First-principles data

Compound, Space group, Case, Theory, Result, expt.
CaLi2As2, P-3m1, lattice fixed to that of CaCu2As2, WC, density of states within about 0.2 eV of the Fermi level 0.752 states/eV per atom, -
3R β-CuCNS, -, uniaxial [11-20] strain of +2%, optPBE-vdW, volume 17.9 Å³ per atom, unstrained CuCNS (Pbca): volume 16.53 Å³/atom (diffraction)
MgGeP2, I-42d, -, r²SCAN, lattice constant a 5.765 Å; lattice constant c 10.62 Å; density 2.991 g/cm³; mean distance to the nearest neighbour 2.384 Å, "MgGeP2 (sphalerite, F-43m): density 2.92 g/cm³ (298 K, X-ray)"
Cu2Ni2AgAuIn4, Cm, -, GGA-PBEsol, volume 17.1 Å³ per atom, -